According to TASK, AlInO3 [Pm-3m, no. 221] has a density of electronic states g(E) within roughly 0.2 eV on either side of the Fermi level of 0.149 states/eV per atom. At the DFT (r2SCAN) level, WV6Ge [Pm-3, no. 200] shows a density of electronic states g(E) within roughly 0.2 eV on either side of the Fermi level of 0.761 states/eV per atom. At the rVV10 level, Ga3Pd2 [P-3m1, no. 164] shows a density of electronic states g(E) within roughly 0.2 eV on either side of the Fermi level of 0.248 states/eV per atom. At the hybrid DFT (HSE06) level, CuPdLaCa [Amm2, no. 38] shows a density of electronic states g(E) within roughly 0.2 eV on either side of the Fermi level of 0.557 states/eV per atom and an average Fermi velocity of 4.362 10⁵ m/s. At the PBEsol+SOC level, In2YS3 [P-3m1, no. 164] shows a density of electronic states g(E) within roughly 0.2 eV on either side of the Fermi level of 0.377 states/eV per atom. When unstrained TaC (Fm-3m) is measured, the plasma energy is 7.9 eV (fit to optical phase data). At the DFT-PBEsol level, rock-salt tantalum(IV) carbide [Fm-3m, no. 225] (+0.8% (110) biaxial strain) shows a density of electronic states g(E) within roughly 0.2 eV on either side of the Fermi level of 0.314 states/eV per atom, an average Fermi velocity of 9.470 10⁵ m/s, a ħω_p (directional average) of 8.215 eV, a ρ0λ averaged over transport directions of 7.041 10⁻¹⁶ Ω m², a strain-induced change in total energy of 2.858 meV/atom and an average in-plane normal stress (+ tensile, − compressive) of 5.266 GPa. According to r2SCAN+SOC, Zr2Hf3Sc [P-62m, no. 189] has a density of electronic states g(E) within roughly 0.2 eV on either side of the Fermi level of 0.634 states/eV per atom. According to AM05, AlMo2WN4 [P3m1, no. 156] has a density of electronic states g(E) within roughly 0.2 eV on either side of the Fermi level of 0.602 states/eV per atom. According to DFT-PBEsol, Ga2In2Ba [I4/mmm, no. 139] (at 2 GPa) has a density of electronic states g(E) within roughly 0.2 eV on either side of the Fermi level of 0.224 states/eV per atom. According to DFT-PBEsol, Zr2Cu [C2/m, no. 12] has a density of electronic states g(E) within roughly 0.2 eV on either side of the Fermi level of 0.988 states/eV per atom. According to rev-vdW-DF2, Ir3Cu [Cmmm, no. 65] has a density of electronic states g(E) within roughly 0.2 eV on either side of the Fermi level of 1.585 states/eV per atom and an average Fermi velocity of 3.105 10⁵ m/s. According to DFT-PBEsol, AlCaF6 [Fm-3m, no. 225] (-0.75% axial strain in the [111] direction) has a density of electronic states g(E) within roughly 0.2 eV on either side of the Fermi level of 1.374 states/eV per atom, a strain-induced change in total energy of 0.050 meV/atom and a uniaxial stress (+ tensile, − compressive) of -0.143 GPa. At the r2SCAN+D3(BJ) level, Zr3Cu4Ga2 [P-62m] shows a density of electronic states g(E) within roughly 0.2 eV on either side of the Fermi level of 0.533 states/eV per atom. At the DFT-PBEsol level, Si7C [Amm2, no. 38] (-2% (010) biaxial strain) shows a density of electronic states g(E) within roughly 0.2 eV on either side of the Fermi level of 0.139 states/eV per atom, a strain-induced change in total energy of 7.942 meV/atom and an average in-plane normal stress (+ tensile, − compressive) of -3.552 GPa. At the hybrid DFT (HSE06) level, MoW2B2 [P4/mbm, no. 127] shows a density of electronic states g(E) within roughly 0.2 eV on either side of the Fermi level of 0.344 states/eV per atom. According to DFT (r2SCAN), SrLaAg2Ga2 [P-3m1] (+1.2% uniaxial strain along [11-20]) has a density of electronic states g(E) within roughly 0.2 eV on either side of the Fermi level of 0.875 states/eV per atom.